DFT results

compound & space group & case & theory & mean atomic volume [Å³ per atom] & expt. \\
\hline
FePt & Pmma & - & r2SCAN+rVV10 & 14 & FePt (P4/mmm): volume 13.80 Å³/atom (diffraction) \\
GaS & R$\bar{3}$m & - & r2SCAN+rVV10 & 22 & GaS (P63/mmc): volume 21.57 Å³/atom (diffraction) \\
CrB-type YGe & Cmcm & uniaxial strain ε = -3.6% along [100] & DFT-r2SCAN & 22 & - \\
chalcopyrite ZnSiP$_2$ & - & uniaxial strain ε = -0.8% along [100] & PET-OMat-S (machine-learned potential) & 19 & - \\